Simulation summary

[LDA] monoclinic ordered Hf0.25Ti0.75Si in P21/m, no. 11: DOS within ~0.4 eV of E_F = 0.398 states/eV per atom
[LDA] hexagonal B5 In1 N3 P3 in P-6m2, no. 187 (remark: doubtful): DOS within ~0.4 eV of E_F = 0.067 states/eV per atom
[r²SCAN] cubic Sn1 Te2 in Pa-3, no. 205: DOS within ~0.4 eV of E_F = 0.447 states/eV per atom
[PBEsol] tetragonal Mo1 O5 V1 in P4/n, no. 85, +2.4% shear strain between [001] and [110] (remark: doubtful: the cells may differ in a second way, such as a distortion that only some of them made, so their differences needn't come from the stated change): DOS within ~0.4 eV of E_F = 0.251 states/eV per atom, spin polarization near the Fermi level = 22.96 %, largest atomic spin magnetic moment = 0.537 Bohr magnetons [observed: unstrained Mo1 O5 V1 (P4/n): ordered moment = 0.41 μB (for V, 2 K, neutron powder diffraction)]
[rev-vdW-DF2] orthorhombic S4 Sn1 W1 in Pmn21, no. 31: DOS within ~0.4 eV of E_F = 0.330 states/eV per atom
[r²SCAN] Hf5CuSn3 in P63/mcm, +2% biaxial strain in the (0001) plane, other dimensions held: DOS within ~0.4 eV of E_F = 0.697 states/eV per atom, ΔE vs. the undeformed cell = 15.62 meV/atom, direction-averaged in-plane stress σ_ip (positive for tension) = 5.777 GPa
[PBE] orthorhombic Co1 Cu6 Ni2 Pt3 in Pmm2, no. 25, +2.4% biaxial strain in the (100) plane: DOS within ~0.4 eV of E_F = 0.815 states/eV per atom, spin polarization near the Fermi level = -22.30 %, largest atomic spin magnetic moment = 1.711 Bohr magnetons
[PBE] trigonal Hf1 N6 Ta5 in P-31m, no. 162, on the lattice of Ta5MoN6: DOS within ~0.4 eV of E_F = 0.283 states/eV per atom
[PBEsol] monoclinic ordered CoGe0.25Si0.75 in P21, no. 4: DOS within ~0.4 eV of E_F = 0.617 states/eV per atom
[revPBE] orthorhombic Ge1 Mo1 Si7 W3 in Imm2, no. 44: DOS within ~0.4 eV of E_F = 0.137 states/eV per atom
[LDA] cubic Au1 Cr4 In1 S8 in F-43m, no. 216: DOS within ~0.4 eV of E_F = 0.208 states/eV per atom, spin polarization near the Fermi level = 22.90 %, largest atomic spin magnetic moment = 2.835 Bohr magnetons
[r²SCAN] PdS2 in Pa-3, on the lattice of PdSe2: DOS within ~0.4 eV of E_F = 0.608 states/eV per atom, C11 = -14.35 GPa, C12 = 65.03 GPa, C44 = 28.51 GPa
[PBEsol] hexagonal Al3 C5 Ta3 in P63/mmc, no. 194, -0.5% uniaxial strain along [1-100]: DOS within ~0.4 eV of E_F = 0.257 states/eV per atom, ΔE vs. the undeformed cell = 0.393 meV/atom, applied uniaxial stress (σ > 0 for tension) = -1.823 GPa
[PBE] cubic Ge6 Ir7 Ti4 in Im-3m, no. 229: DOS within ~0.4 eV of E_F = 0.561 states/eV per atom
[r²SCAN] rhombohedral Mn3 N1 Sn1 in R-3m, no. 166: DOS within ~0.4 eV of E_F = 0.401 states/eV per atom, largest atomic spin magnetic moment = 3.259 Bohr magnetons [observed: Mn3 N1 Sn1 (Pm-3m): ordered moment = 2.5 μB (powder, for Mn, 250 K, neutron diffraction)]
[LDA (VWN)] trigonal Cu1 I4 In1 in P-3m1, no. 164: DOS within ~0.4 eV of E_F = 0.774 states/eV per atom